Within MACE-MPA-0 (machine-learned potential), ordered In0.4Ga0.4Al0.2P in R3m (pressurized to 1.5 GPa) is found to have a volume per atom of 22.7 A^3/atom.
Within GGA-PBEsol, CoRh in P-6m2 (under biaxial strain of +2% in the (0001) plane) is found to have a cell parameter a of 2.672 Å, a cell length c of 4.092 Å, a mass per unit volume of 10.62 g/cm³, an avg. NN distance rNN of 2.562 Å, a minimum first-shell distance around Co of 2.562 Å and a longest center-to-vertex distance in the Co coordination polyhedron of 2.672 Å.
Within GGA-PBE, NZr3 in P6_322 is found to have a volume per atom of 18.3 A^3/atom.
Within GGA-PBE, CdZnS2 in Ima2 (-4.5% biaxial strain in the (100) plane) is found to have a calculated direct gap Eg,dir of 1.337 eV.
Within revPBE, TiW in Pm-3m (+1% (001) biaxial strain, out-of-plane dimension fixed) is found to have a near-Fermi-level density of states (DOS, window half-width ≈ 0.2 eV) of 1.657 states/eV per atom and a ⟨vF⟩ of 4.482 10⁵ m/s.
FeMnNi2 in Pmmm was studied in SevenNet-l3i5 (machine-learned potential), where its volume per atom equals 11.3 A^3/atom.
Experiment gives Al2Au (Fm-3m) a volume of 18.00 Å³/atom (diffraction). purple plague (Al2Au) in Fm-3m was studied in GGA-PBEsol, where its volume per atom equals 18.3 A^3/atom.
ScAl3O6 in R3 (+1.2% uniaxial strain along [0001]) was studied in GGA-PBEsol, where its volume per atom equals 9.3 A^3/atom.
Within SCAN, Hf6AlSiC4 in P-6m2 is found to have a near-Fermi-level density of states (DOS, window half-width ≈ 0.4 eV) of 0.245 states/eV per atom.
AsHg2I in R3m was studied in LDA (remark: doubtful: it includes the strain energy of another functional's geometry), where its formation enthalpy equals -0.14 eV/atom.
Within GGA-PBEsol, Cu2Ni6PdSn3 in P-3m1 (under biaxial strain of -1.5% in the (0001) plane) is found to have a strain perpendicular to the (0001) plane of 1.173 %.
ordered AlSe0.5S0.5 in P2_1/m was studied in PBE+D2 (remark: doubtful: it includes the strain energy of another functional's geometry), where its formation enthalpy equals -0.74 eV/atom.
Within r²SCAN, N3NbTa2 in Imm2 is found to have a near-Fermi-level density of states (DOS, window half-width ≈ 0.4 eV) of 0.107 states/eV per atom.
Within r²SCAN, V2Sn2S7Se in P3m1 (remark: doubtful: it includes the strain energy of another functional's geometry) is found to have a formation enthalpy of -0.68 eV/atom.
LaLuS3 in P2_1/m was studied in GGA-PBE (remark: without LO-TO splitting), where its ω_max(Γ) equals 328 cm-1.
Within MACE-MPA-0 (machine-learned potential), PSbZn3 in Pmm2 (under biaxial strain of +1.2% in the (001) plane) is found to have a volume per atom of 22.0 A^3/atom.
In experiments on unstrained S2Ti (1T, P-3m1), the band gap is 0.17 eV. Within GGA-PBE, S2Ti in P-3m1 (+3% (0001) biaxial strain, out-of-plane dimension fixed) is found to have a calculated bandgap of 0.00 eV.
When ZrO2 (phase not stated) is measured, the band gap is 5.7 eV (approximate). ZrO2 in Pca21 was studied in mBJ, where its calculated bandgap equals 4.84 eV.
MoN3TiZr in P3m1 was studied in GGA-PBEsol, where its near-Fermi-level density of states (DOS, window half-width ≈ 0.2 eV) equals 0.488 states/eV per atom.
Within revPBE, BGaP2 in P-4m2 is found to have a bulk modulus of 100 GPa.
Within PW91, Cd2Te3Zn in Imm2 (under biaxial strain of -2% in the (010) plane) is found to have a hole conductivity effective mass (directional harmonic mean) of 0.176 m0.
Experiment gives unstrained Ba2O6ScTa (Fm-3m) a band gap of 4.66 eV (powder, diffuse reflectance). Within GGA-PBEsol, Ba2O6ScTa in Pmm2 (under biaxial strain of -1% in the (010) plane) (remark: doubtful) is found to have a calculated direct gap Eg,dir of 1.144 eV.
Within MACE-MPA-0+D3(BJ) (machine-learned potential), AlBP2 in P-4m2 is found to have a bulk modulus of 84 GPa.
ordered Mg0.75Zn0.25S in Pm-3m was studied in PET-OMat-S (machine-learned potential), where its lowest optical phonon frequency at Γ (imaginary shown as negative) equals 22.35 cm-1.
Experimentally, GaSb (F-43m) has a formation enthalpy of -41.8 kJ/mol (298 K). GaSb in Pmmn was studied in r²SCAN (remark: doubtful: it includes the strain energy of another functional's geometry), where its formation enthalpy equals 0.08 eV/atom.
Within GGA-PBEsol, Cd2Se3Zn in I-4m2 is found to have a lowest optical phonon frequency at Γ (imaginary shown as negative) of 41.36 cm-1.
Within r²SCAN, ordered Sc0.5In0.5N in R-3m (+3% uniaxial deformation along [0001], cell otherwise fixed) is found to have a hole conductivity effective mass (directional harmonic mean) of 0.438 m0, an energy relative to the unstrained structure of 12.45 meV/atom and a uniaxial stress (+ tensile, − compressive) of 10.94 GPa.
Within PET-MAD-S 1.6 (machine-learned potential), HfSi4TaTi2 in Pmmm is found to have a formation enthalpy of -0.41 eV/atom.
A sheet of MoS2 (+4.5% biaxial strain in its plane) was studied in revTPSS, where its valence band maximum below the vacuum level equals 5.75 eV.
BiO3Ru in P4mm (pressurized to 10 GPa) was studied in rev-vdW-DF2, where its change in cell volume equals -5.769 %.
MnO4V in Pmn2_1 (strained +6.75% in shear between [100] and [001]) was studied in HSE, where its net magnetic moment μ equals 0.67 μ_B/atom.
Within GGA-PBEsol, a sheet of ordered HfVS1.5Se2.5 is found to have a net magnetic moment μ of 0.16 μ_B/atom.